According to r2SCAN, Cu2CdSiS4 (space group I-42m) (remark: without LO-TO splitting) has a highest optical phonon frequency at Γ of 506 cm^-1.
At the PBEsol level, MnFe2Ge3 (space group Cmmm) (remark: without LO-TO splitting) shows a highest optical phonon frequency at Γ of 336 cm^-1.
According to r2SCAN, In2SbAsS6 (space group Pmn2_1, No. 31) (remark: without LO-TO splitting) has a highest optical phonon frequency at Γ of 380 cm^-1.
At the PET-OMAD-S (machine-learned potential) level, TiMoSi2 (space group Pmm2) (remark: without LO-TO splitting) shows a highest optical phonon frequency at Γ of 446 cm^-1.
According to PBEsol, Ag2CdGeSe2Te2 (space group C2, No. 5) (+1% uniaxial strain along [010]) (remark: without LO-TO splitting) has a highest optical phonon frequency at Γ of 247 cm^-1.
At the r2SCAN level, Ba2SrRuO6 (space group I4/m, No. 87) (-1% biaxial strain in the (001) plane) (remark: not the ground state; without LO-TO splitting) shows a highest optical phonon frequency at Γ of 744 cm^-1.
According to PBEsol, wurtzite MgTe (space group P6_3mc, No. 186) (remark: without LO-TO splitting) has a highest optical phonon frequency at Γ of 261 cm^-1.
According to PBEsol, InS (space group Pnnm, No. 58) (+1% biaxial strain in the (100) plane) (remark: without LO-TO splitting) has a highest optical phonon frequency at Γ of 313 cm^-1. As measured, unstrained InS (Pnnm) has a highest zone-centre phonon of 317.6 cm⁻¹ (single crystal, 300 K, Raman scattering).